Computed values

When a sheet of Bi2Te2S (+3.6% uniaxial strain along a shortest lattice vector, other dimensions held) is calculated with PW91 (remark: doubtful), the direction-averaged hole mass mh (harmonic mean) is 0.266 m_0. When La4Co3O10 (I4/mmm) is calculated with GGA-PBEsol (remark: doubtful), the density of electronic states g(E) within roughly 0.4 eV on either side of the Fermi level is 0.470 states/eV per atom, the spin polarization around the Fermi energy is -63.32 % and the largest on-site spin moment is 1.441 μB. When a two-dimensional (2D) nanosheet of GaTe (gallium monotelluride) is calculated with r²SCAN, the electron effective mass m* is 0.27 m_0. When Fe3MnO8Tl4 (C2/m, No. 12) is calculated with r²SCAN, the magnetic moment is 0.06 μB per atom. We ran GGA-PBEsol on Cu2GaInO4 (P-3m1, No. 164) and found that its incompressibility is 146 GPa. We ran PET-OMat-S (machine-learned potential) on ordered Ta0.5Nb0.5Co2 (F-43m, No. 216) (+2% strain along the [001] axis, no transverse cell relaxation) and found that its strain energy Es is 4.900 meV atom⁻¹ and its uniaxial normal stress (compression negative) is 6.062 GPa. We ran PET-OMAD-S (machine-learned potential) on As2OSr4 (I4/mmm, No. 139) (uniaxial strain ∥ [110]: +3%) and found that its strain energy Es is 5.865 meV atom⁻¹ and its uniaxial normal stress (compression negative) is 2.309 GPa. We ran GGA-PBEsol on Ge2O8SiSn (P3, No. 143) and found that its mean atomic volume is 17.8 Å3/atom. We ran PET-OMAD-S+D3(BJ) (machine-learned potential) on GeOs (P2_13, No. 198) (under biaxial strain of +1.6% in the (111) plane) and found that its mean atomic volume is 14.4 Å3/atom. When Cd2ZnSTe2 (P3m1) is calculated with RPBE (remark: doubtful: so small a gap may close between the k-points), the computed band gap Eg is 0.08 eV. When MgO2Sn (P4mm, No. 99) is calculated with HSE06@PBE, the computed band gap Eg is 1.91 eV. When C5Ge3Sn3Ta5 (P3m1, No. 156) is calculated with rev-vdW-DF2, the mean atomic volume is 17.8 Å3/atom. We ran SevenNet-l3i5 (machine-learned potential) on Rb2Hf2O5 (P4/mmm) and found that its heat of formation is -2.76 eV atom⁻¹. We ran LDA on AlN (aluminium nitride) (Fm-3m, No. 225) and found that its incompressibility is 267 GPa. As measured, it has a bulk modulus of 221 GPa (rocksalt). When B2 RuAl (Pm-3m) is calculated with GGA-PBE, the density of electronic states g(E) within roughly 0.2 eV on either side of the Fermi level is 0.820 states/eV per atom and the average electron speed at the Fermi level is 5.409 10⁵ m/s. We ran rev-vdW-DF2 on orthorhombic stannous sulfide (Pnma, No. 62) and found that its modulus of rigidity (Hill average) is 20.74 GPa, its Young's modulus (Voigt–Reuss–Hill average) is 51.27 GPa, its νH is 0.236, its vL (polycrystal) is 3.437 km/s and its vt (polycrystal) is 2.021 km/s. Experiment gives it a shear modulus of 14.5 GPa (ultrasonic pulse echo), a Young's modulus of 39.6 GPa (ultrasonic pulse echo), a Poisson's ratio of 0.37 (ultrasonic pulse echo), a longitudinal speed of sound of 3.715 km/s (ultrasonic pulse echo) and a transverse speed of sound of 1701 m/s (ultrasonic pulse echo). When ordered In0.25Ga0.75As (P-43m, No. 215) (under biaxial strain of -2.4% in the (001) plane) is calculated with r²SCAN (remark: doubtful: it includes the strain energy of another functional's geometry), the strain energy Es is 11.49 meV atom⁻¹. We ran MACE-MPA-0 (machine-learned potential) on Ni2Pd2Pt3 (R3m, No. 160) and found that its C44 is 49.86 GPa. We ran GGA-PBEsol on ScInN2 (C2/m) and found that its mean atomic volume is 11.8 Å3/atom. When CoHf2Mn (I4mm, No. 107) is calculated with GGA-PBEsol, the energy per atom referenced to the P4/mmm-ordered phase with 33% unlike pairs is 11.80 meV atom⁻¹. We ran r²SCAN on cubic Ag2O (Pn-3m) (at 2 GPa) and found that its mean atomic volume is 17.5 Å3/atom. When Ag2O (Pn-3m) at ambient pressure is measured, the volume is 17.98 Å³/atom (diffraction). We ran GW (G0W0@PBE) on Li3NbS4 (P-43m, No. 215) (+2.25% equibiaxial strain in (001), other strain components zero) and found that its computed band gap Eg is 5.11 eV. We ran r2SCAN+SOC on AsBiSr3 (Pm-3m, No. 221) and found that its modulus of rigidity (Hill average) is 20.80 GPa, its Young's modulus (Voigt–Reuss–Hill average) is 50.71 GPa, its C11 is 80.77 GPa, its C12 is 4.73 GPa, its C44 is 13.56 GPa and its νH is 0.219. When Al2B4N5Sb (Cm, No. 8) is calculated with rev-vdW-DF2 (remark: doubtful: the cells may differ in a second way, such as a distortion that only some of them made, so their differences needn't come from the stated change), the heat of formation is -0.54 eV atom⁻¹. We ran PBE+U on KLi7Ni2O6 (C2/m) and found that its heat of formation is -1.73 eV atom⁻¹. When ScTaO4 (I-4m2) is calculated with MACE-MPA-0 (machine-learned potential), the incompressibility is 165 GPa. We ran GGA-PBEsol on InN4ScY2 (R-3m, No. 166) and found that its computed band gap Eg is 0.76 eV. When CNNb2 (Pmm2, No. 25) (under biaxial strain of +1% in the (100) plane) is calculated with SevenNet-l3i5 (machine-learned potential), the strain energy Es is 3.852 meV atom⁻¹ and the average in-plane stress (σxx + σyy)/2 (tensile > 0) is 5.318 GPa. When CaO6PbTi2 (P4/mmm, No. 123) is calculated with LAK, the heat of formation is -3.04 eV atom⁻¹. When a two-dimensional (2D) nanosheet of MoSe2 (molybdenum(IV) selenide) is calculated with GGA-PBE, the electron affinity χ is 3.85 eV. When InNbO8Si2 (I-4m2, No. 119) is calculated with GGA-PBEsol, the heat of formation is -2.55 eV atom⁻¹. We ran r²SCAN on HfNbO4 (P2_12_12, No. 18) (lattice fixed to that of HfTiO4) and found that its computed band gap Eg is 0.00 eV.